Computed values

compound; symmetry; method; average volume per atom [Å^3/atom]; experimental value
SrNiOS; #129; r2SCAN meta-GGA; 17.2; -
strontium tin fluoride (SrSnF₆); #148; r2SCAN meta-GGA; 19.9; -
Sc₂RuAu intermetallic; #225; r2SCAN meta-GGA; 17.7; -
actinium niobium chloride (AcNb₆Cl₁₈); #148; r²SCAN+rVV10; 26.2; -
PdCu₂Zn₃ intermetallic; #123; r2SCAN meta-GGA; 13.0; -
K₂Li₂SiO₄; #2; r2SCAN meta-GGA; 13.1; -
sodium silver chloride (NaAg₃Cl₆); #65; r²SCAN+rVV10; 24.2; -
MnFe3P4; Pm; r2SCAN meta-GGA; 11.5; -
Ba₃Hf₂O₅S₂; #139; r2SCAN meta-GGA; 18.3; -
Ag₄ZnGa intermetallic; #25; r2SCAN meta-GGA; 16.6; -
potassium uranium zirconium selenide (K₂U₂ZrSe₆); #12; r²SCAN+rVV10; 30.6; -
Y4Ru2Zn; R-3m; r2SCAN meta-GGA; 22.8; -
cesium gallium antimonide (CsGaSb₂); #15; r²SCAN+rVV10; 35.0; -
Co₂RuGa₃ intermetallic; #123; r2SCAN meta-GGA; 12.4; -
thallium calcium cerium selenide (Tl₂CaCeSe₄); #10; r²SCAN+rVV10; 29.3; -
Ba2ZnSnSe5; Cmc21; r²SCAN+rVV10; 28.4; -
yttrium palladium oxide (Y₆Pd₂O); #14; r2SCAN meta-GGA; 24.2; -
YHfAl intermetallic; #129; r2SCAN meta-GGA; 24.6; -
Pd₆CuSn intermetallic; #123; r2SCAN meta-GGA; 15.1; -
ordered YGa₁.₅Al₀.₅; #8; r2SCAN meta-GGA; 20.3; -
Sr2In3Ga4Al; P-4m2; r2SCAN meta-GGA; 24.1; -
AuZnAl intermetallic; #70; r2SCAN meta-GGA; 18.1; -
Ti₂ZnGa intermetallic; #123; r2SCAN meta-GGA; 15.5; -
Zr2TiNi3PdAs4; Pm; r2SCAN meta-GGA; 16.3; -
potassium gallium sulfide (K₃GaS₃); #12; r²SCAN+rVV10; 28.0; -
BaSrCd₂O₂S₂; #156; r2SCAN meta-GGA; 22.8; -
K₆NbAs₃O; #198; r²SCAN+rVV10; 30.0; volume 30.59 Å³/atom (293 K, diffraction)
MgPd₂Ga₄ intermetallic; #136; r2SCAN meta-GGA; 16.8; -
yttrium indium telluride (Y₄InTe₃); #65; r²SCAN+rVV10; 29.4; -
La₆RuRh₂Ir intermetallic; #146; r2SCAN meta-GGA; 29.4; -
AgAu₁₅In₄ intermetallic; #123; r2SCAN meta-GGA; 18.2; -
tantalum molybdenum boride (TaMoB); #63; r2SCAN meta-GGA; 12.8; -